Simulation summary

Al1 In1 N3 Y1 (space group Imm2, no. 44) | DFT (PBEsol) | calculated band gap 1.37 eV
N2 V1 W1 (space group P-6m2, no. 187) | DFT (PBEsol) | calculated density 11.72 g/cm3 | average distance from each atom to its closest neighbor 2.110 Å | a-axis length 2.806 Å | lattice constant c 5.460 Å | avg. NN distance at the V site (6 neighbors) 2.102 Å
Sb4Se3Te3 (space group P2/m) | rev-vdW-DF2 | ΔE_f -0.18 eV atom⁻¹
CsCl-type NiMn | DFT (r2SCAN) | cell volume per atom 12.5 A^3/atom; vs measured: volume = 13.23 Å³/atom (diffraction)
manganese(II) chloride (space group C2/m, no. 12), (001) plane strained biaxially by -3% | DFT-LDA (remark: doubtful) | m_e* 1.62 m₀
Ba2ZrSnO6 (space group P4/mmm), at 6 GPa | DFT (PBE) | cell volume per atom 14.4 A^3/atom
Au3 Ba2 O7 Sc1 (space group Pmmm, no. 47), at 8 GPa | HSEsol | calculated band gap 0.00 eV
PdIn (space group Pm-3m), -0.5% uniaxial strain along [001] | DFT (PBEsol) (remark: without LO-TO splitting) | maximum zone-center phonon frequency (no LO-TO splitting) 146 cm⁻¹
InGa2P3 (space group P3m1), -2.4% biaxial strain in the (11-20) plane | DFT (PBE) | cell volume per atom 21.9 A^3/atom
C2 Mo1 Sc1 (space group P63/mmc, no. 194) | PET-OMat-S (machine-learned potential) | bulk modulus K 220 GPa
Ca1 Hf1 Mg4 (space group P-6m2, no. 187) | DFT (PBEsol) | N(E) within ~0.4 eV of E_F 0.967 states/eV per atom
silicon, ultrathin sheet | RPBE | WF 4.53 eV
Zr3Si3N8 (space group R3) | PET-OMAD-S (machine-learned potential) | Hill-averaged shear modulus G_H 75.69 GPa | Young's modulus E in the Hill approximation 195.7 GPa | c11 253.9 GPa | c12 110.8 GPa | c13 88.15 GPa | c33 338.4 GPa
Bi1 In5 Sb4 (space group R3m, no. 160), (0001) plane strained biaxially by +1.6% | PET-OMat-S+D3(BJ) (machine-learned potential) | E_strained − E_unstrained 4.688 meV atom⁻¹ | average of the two in-plane principal stresses (tension taken as positive) 1.249 GPa
Au1 Ta1 (space group P4/mmm, no. 123) | DFT (PBEsol) | N(E) within ~0.2 eV of E_F 0.661 states/eV per atom | avg. Fermi velocity v_F 6.291 10⁵ m/s | Hill-averaged shear modulus G_H 83.79 GPa | Young's modulus E in the Hill approximation 223.0 GPa | c11 318.3 GPa | c12 146.1 GPa
C1 N1 Ti1 W1 (space group R3m, no. 160) | DFT (PBE) | cell volume per atom 10.2 A^3/atom
ordered ScSbSe1.5Te1.5 (space group Cm, no. 8) | PBE+D3(BJ) | calculated density 6.064 g/cm3 | average distance from each atom to its closest neighbor 2.773 Å | a-axis length 13.71 Å | unit-cell edge length b 3.842 Å | lattice constant c 9.912 Å | conventional unit cell angle β 91.99 °
KAg2I3 (space group Cmcm) | DFT (PBEsol) | cell volume per atom 36.0 A^3/atom
Hf1 Mo1 Se3 Te1 (space group P3m1, no. 156), (0001) plane strained biaxially by +3% | DFT-LDA | N(E) within ~0.2 eV of E_F 0.335 states/eV per atom
ordered HgTe0.25Se0.5S0.25 (space group P-42m, no. 111) | DFT (PBEsol) | Hill-averaged shear modulus G_H 12.97 GPa | Young's modulus E in the Hill approximation 35.83 GPa | c11 60.71 GPa | c12 45.11 GPa | c13 45.17 GPa | c33 59.96 GPa
scheelite-type PbWO4 (space group I41/a) | PBE0@PBE | calculated band gap 5.20 eV; vs measured: optical gap = 4.2 eV (room-temperature reflectance maximum)
Fe1 Ni3 (space group P4/mmm, no. 123) | DFT (r2SCAN) | cell volume per atom 10.9 A^3/atom; vs measured: Fe1 Ni3 (Pm-3m): volume = 11.14 Å³/atom (diffraction)
lanthanum trihydride (space group Fm-3m, no. 225) | PBE+D3 | N(E) within ~0.2 eV of E_F 0.024 states/eV per atom
TiPdSi2 (space group Pmc21), -3.6% uniaxial strain along [001], other dimensions held | SevenNet-l3i5 (machine-learned potential) (remark: doubtful: it relaxed to a cell whose proportions differ from the given one's by over 8%) | E_strained − E_unstrained 8.804 meV atom⁻¹ | uniaxial stress (tension positive) -5.223 GPa